YHf2Rh3 (P4/mmm) | DFT (r2SCAN) | calculated bandgap energy: 0.0 eV
YNb2B6, (10-10) thin film, t_film ≈ 14 Å, surface ∥ parent {11-20}_hex, V replacing the outermost Nb | hybrid DFT (HSE06) | calculated bandgap energy: 0.0 eV
bismuth sesquioxide(010) (Pbcn), 7.8 Å slab | r²SCAN+D4 | calculated bandgap energy: 3.0 eV [observed: bulk Bi2O3 (α, monoclinic, P21/c): band gap = 2.85 eV]
CdGeTeO6(11-20) (P312), 10.1 Å slab | r²SCAN+rVV10 | calculated bandgap energy: 1.3 eV
PdNiIn2Bi(11-20) (P3m1), 6.7 Å slab | hybrid DFT (HSE06) | calculated bandgap energy: 0.0 eV
LaPdSb2(100) (P4/nmm), 4.5 Å slab | DFT (r2SCAN) | calculated bandgap energy: 0.0 eV
LaIr2B2C (I4/mmm) | sX-LDA | calculated bandgap energy: 0.0 eV
TaRu2Ge, (100) thin film, roughly 8 angstroms thick, using the ordered phase's crystallographic axes, outermost ruthenium atoms replaced by iron | HSE12 | calculated bandgap energy: 0.0 eV
MgZn2Se2S (Cm) | hybrid DFT (HSE06) | calculated bandgap energy: 3.0 eV
CaPtSi (P213), (001) surface, 12.6 Å film | hybrid DFT (HSE06) | calculated bandgap energy: 0.0 eV
KSnF3 (R-3), (10-11) surface, 5.3 Å film | hybrid DFT (HSE06) | calculated bandgap energy: 4.9 eV
L12 TiPt3 (Pm-3m) | hybrid DFT (HSE06) | calculated bandgap energy: 0.0 eV
RuSn4(110) (Ccce), 8.2 Å slab | hybrid DFT (HSE06) | calculated bandgap energy: 0.0 eV
tellurium(311) (Pm-3m), 10.5 Å slab | DFT-PBEsol | calculated bandgap energy: 0.0 eV [observed: bulk Te (P3121): band gap = 0.33 eV]
SrMg2F6 (P-31m), (10-11) surface, 13.6 Å film | DFT (LDA) | calculated bandgap energy: 6.0 eV
ZrCoPt2(100) (I4/mmm), 5.8 Å slab | hybrid DFT (HSE06) | calculated bandgap energy: 0.0 eV